Within SCAN, aluminium arsenide (AlAs) is found to have a calculated energy gap of 1.75 eV. In the lab, AlAs (F-43m) shows a band gap of 2.16 eV (approximate).
GaAl2PAs2 (No. 8) (-2.25% biaxial strain in (001), no Poisson relaxation) was studied in HSE06 hybrid DFT, where its calculated energy gap equals 1.91 eV.
Within PBE+D3(BJ), wurtzite ZnTe (P63mc) is found to have a calculated energy gap of 1.36 eV. In the lab, ZnTe (P63mc) shows a band gap of 2.3 eV (nanostructure, micro-photoluminescence of single nanowires at room temperature).
Within DFT (PBE), Ti2Pt2SiGe (P-4m2) (+1.6% biaxial strain in the (001) plane) is found to have a calculated energy gap of 0.77 eV.
potassium chloropalladite (K2PdCl4) (No. 123) (biaxial ε_∥ = +1.5%, (001) plane) was studied in HSE06@PBE, where its calculated energy gap equals 2.96 eV. When unstrained K2PdCl4 (P4/mmm) is measured, the optical gap is 1.83 eV (single crystal, 8 K, optical absorption).
Within GW (G0W0 from PBE), berndtite (stannic sulfide) (No. 164) is found to have a calculated energy gap of 1.94 eV. In experiments on it, the band gap is 2.34 eV (indirect absorption edge at 5-300 K).
rock-salt NaF (Fm-3m) was studied in DFT (PBEsol), where its calculated energy gap equals 6.12 eV. In the lab, it shows a band gap of 11.5 eV (approximate value).
Within DFT (PBEsol), bismuth vanadium tetraoxide (BiVO4) (No. 65) (remark: doubtful: the gap is so narrow that the bands may be crossed or inverted) is found to have a calculated energy gap of 0.07 eV.
Within r2SCAN meta-GGA, spinel CuRh2Se4 (+1.6% biaxial strain in (001), no Poisson relaxation) is found to have a calculated energy gap of 0.00 eV. Experimentally, unstrained CuRh2Se4 (spinel, Fd-3m) has a band gap of 0 eV (a metal, no gap).
Within HSE06 hybrid DFT, α-quartz SiO2 (P3121) (-1.5% biaxial strain in the (0001) plane, other dimensions held) is found to have a calculated energy gap of 7.52 eV. In experiments on unstrained SiO2 (quartz, P3121), the band gap is 9.0 eV (approximate).
Within r2SCAN meta-GGA, hcp copper (pressurized to 4.5 GPa) is found to have a calculated energy gap of 0.00 eV. In experiments on Cu (phase not stated) at ambient pressure, the band gap is 0 eV (a metal, no gap).
zirconium(IV) silicate (ZrSiO4) (No. 5) was studied in HSE03, where its calculated energy gap equals 6.07 eV. Experiment gives ZrSiO4 (phase not stated) a band gap of 6.5 eV (approximate).
Within HSE06@PBE, Ba2GeTe3 (No. 164) (with the lattice vectors of Pb2GeTe3) is found to have a calculated energy gap of 0.78 eV.
4H-zinc monosulfide was studied in PBE0@PBE, where its calculated energy gap equals 4.17 eV. In the lab, it shows a band gap of 3.85 eV (4H).
A two-dimensional (2D) nanosheet of BiGe2SbS5 (with the lattice vectors of InGe2SbS5) was studied in HSE06@PBE, where its calculated energy gap equals 1.07 eV.
KSrCO3F (P-6m2) (+4.5% uniaxial strain along [0001]) was studied in r2SCAN meta-GGA, where its calculated energy gap equals 4.58 eV. When unstrained KSrCO3F (P-6m2) is measured, the optical gap is 6.36 eV (single crystal, UV transmission cut-off wavelength).
GeSiN2O (No. 4) (biaxial ε_∥ = +0.75%, (100) plane) was studied in HSEsol, where its calculated energy gap equals 5.07 eV.
In3Te2S (I4/mmm) was studied in r2SCAN meta-GGA, where its calculated energy gap equals 0.00 eV.
Within r2SCAN meta-GGA, a sheet of Mo2SeTe3 (-0.5% uniaxial strain in its plane, at right angles to a shortest lattice vector) is found to have a calculated energy gap of 1.35 eV.
WMoS4 (P-6m2) was studied in GW (G0W0 from PBE), where its calculated energy gap equals 1.41 eV. In the lab, WMoS4 (alloy, P63/mmc) shows a band gap of 1.4 eV (photoluminescence at ambient conditions).
HfSnTe2Se2 (No. 5) was studied in GW (G0W0 from PBE), where its calculated energy gap equals 1.28 eV.
GeSiO4 (P21) (-0.75% biaxial strain in the (001) plane) was studied in HSE06@PBE, where its calculated energy gap equals 5.93 eV.
Si4Ge3C (P-43m) (+3% biaxial strain in the (001) plane) was studied in r2SCAN meta-GGA, where its calculated energy gap equals 0.00 eV.
TaMoSe4 (No. 187) (+1.2% uniaxial deformation along [1-100]) was studied in PBE+D3(BJ), where its calculated energy gap equals 0.00 eV.